Relaxed structures from a DFT study of 2H-MoTe2 (P63/mmc) with Nb on 2% of the Mo sites (2.6×10²⁰ cm⁻³); bulk layered crystal, periodic array of neutral dopants, at the undoped r2SCAN+rVV10 lattice

They can include metastable forms, forms that only their symmetry keeps from distorting, and reference structures, such as a clean host or a free molecule. Many lattices were held, and may come from another functional.

A doped cell (49 Mo, 1 Nb and 100 Te atoms), relaxed in r2SCAN+rVV10 on the undoped crystal's lattice:
150
Lattice="0 0 -14.1809 8.8555 -15.3382 0 -8.8555 -15.3382 0" pbc="T T T"
Te 0 -26.544 -12.454
Te -7.048 -14.337 -12.454
Te 7.048 -14.337 -12.454
Te -1.774 -23.504 -12.433
Te 1.774 -23.504 -12.433
Te -3.538 -20.448 -12.436
Te 0 -20.446 -12.434
Te 3.538 -20.448 -12.436
Te -5.302 -17.393 -12.433
Te -1.767 -17.386 -12.434
Te 1.767 -17.386 -12.434
Te 5.302 -17.393 -12.433
Te -3.528 -14.321 -12.433
Te 0 -14.321 -12.436
Te 3.528 -14.321 -12.433
Te -5.319 -11.251 -12.422
Te -1.772 -11.25 -12.431
Te 1.772 -11.25 -12.431
Te 5.319 -11.251 -12.422
Te -3.544 -8.18 -12.431
Te 0 -8.18 -12.429
Te 3.544 -8.18 -12.431
Te -1.773 -5.111 -12.431
Te 1.773 -5.111 -12.431
Te 0 -2.039 -12.422
Nb 0 -28.631 -10.636
Mo -1.773 -25.536 -10.636
Mo 1.773 -25.536 -10.636
Mo -3.543 -22.485 -10.636
Mo 0 -22.485 -10.636
Mo 3.543 -22.485 -10.636
Mo -5.304 -19.434 -10.636
Mo -1.768 -19.427 -10.636
Mo 1.768 -19.427 -10.636
Mo 5.304 -19.434 -10.636
Mo -7.061 -16.376 -10.636
Mo -3.533 -16.366 -10.636
Mo 0 -16.364 -10.636
Mo 3.533 -16.366 -10.636
Mo 7.061 -16.376 -10.636
Mo -5.289 -13.306 -10.636
Mo -1.761 -13.298 -10.636
Mo 1.761 -13.298 -10.636
Mo 5.289 -13.306 -10.636
Mo -3.542 -10.225 -10.636
Mo 0 -10.228 -10.636
Mo 3.542 -10.225 -10.636
Mo -1.774 -7.156 -10.636
Mo 1.774 -7.156 -10.636
Mo 0 -4.091 -10.636
Te 0 -26.544 -8.817
Te -1.774 -23.504 -8.838
Te 1.774 -23.504 -8.838
Te -3.538 -20.448 -8.836
Te 0 -20.446 -8.837
Te 3.538 -20.448 -8.836
Te -5.302 -17.393 -8.838
Te -1.767 -17.386 -8.837
Te 1.767 -17.386 -8.837
Te 5.302 -17.393 -8.838
Te -7.048 -14.337 -8.817
Te -3.528 -14.321 -8.838
Te 0 -14.321 -8.836
Te 3.528 -14.321 -8.838
Te 7.048 -14.337 -8.817
Te -5.319 -11.251 -8.849
Te -1.772 -11.25 -8.841
Te 1.772 -11.25 -8.841
Te 5.319 -11.251 -8.849
Te -3.544 -8.18 -8.841
Te 0 -8.18 -8.843
Te 3.544 -8.18 -8.841
Te -1.773 -5.111 -8.841
Te 1.773 -5.111 -8.841
Te 0 -2.039 -8.849
Te 0 -28.631 -5.343
Te -1.772 -25.563 -5.342
Te 1.772 -25.563 -5.342
Te -3.543 -22.496 -5.342
Te 0 -22.496 -5.342
Te 3.543 -22.496 -5.342
Te -5.314 -19.429 -5.342
Te -1.771 -19.428 -5.341
Te 1.771 -19.428 -5.341
Te 5.314 -19.429 -5.342
Te -7.085 -16.362 -5.342
Te -3.542 -16.361 -5.342
Te 0 -16.361 -5.341
Te 3.542 -16.361 -5.342
Te 7.085 -16.362 -5.342
Te -5.313 -13.293 -5.342
Te -1.771 -13.292 -5.342
Te 1.771 -13.292 -5.342
Te 5.313 -13.293 -5.342
Te -3.542 -10.225 -5.343
Te 0 -10.225 -5.342
Te 3.542 -10.225 -5.343
Te -1.771 -7.158 -5.342
Te 1.771 -7.158 -5.342
Te 0 -4.091 -5.343
Mo 0 -26.586 -3.545
Mo -1.771 -23.518 -3.545
Mo 1.771 -23.518 -3.545
Mo -3.543 -20.451 -3.545
Mo 0 -20.451 -3.545
Mo 3.543 -20.451 -3.545
Mo -5.313 -17.384 -3.545
Mo -1.771 -17.383 -3.545
Mo 1.771 -17.383 -3.545
Mo 5.313 -17.384 -3.545
Mo -7.084 -14.316 -3.545
Mo -3.542 -14.316 -3.545
Mo 0 -14.315 -3.545
Mo 3.542 -14.316 -3.545
Mo 7.084 -14.316 -3.545
Mo -5.312 -11.247 -3.545
Mo -1.771 -11.247 -3.545
Mo 1.771 -11.247 -3.545
Mo 5.312 -11.247 -3.545
Mo -3.542 -8.181 -3.545
Mo 0 -8.18 -3.545
Mo 3.542 -8.181 -3.545
Mo -1.77 -5.113 -3.545
Mo 1.77 -5.113 -3.545
Mo 0 -2.047 -3.545
Te 0 -28.631 -1.748
Te -1.772 -25.563 -1.749
Te 1.772 -25.563 -1.749
Te -3.543 -22.496 -1.749
Te 0 -22.496 -1.749
Te 3.543 -22.496 -1.749
Te -5.314 -19.429 -1.749
Te -1.771 -19.428 -1.749
Te 1.771 -19.428 -1.749
Te 5.314 -19.429 -1.749
Te -7.085 -16.362 -1.749
Te -3.542 -16.361 -1.749
Te 0 -16.361 -1.749
Te 3.542 -16.361 -1.749
Te 7.085 -16.362 -1.749
Te -5.313 -13.293 -1.749
Te -1.771 -13.292 -1.749
Te 1.771 -13.292 -1.749
Te 5.313 -13.293 -1.749
Te -3.542 -10.225 -1.747
Te 0 -10.225 -1.748
Te 3.542 -10.225 -1.747
Te -1.771 -7.158 -1.748
Te 1.771 -7.158 -1.748
Te 0 -4.091 -1.747
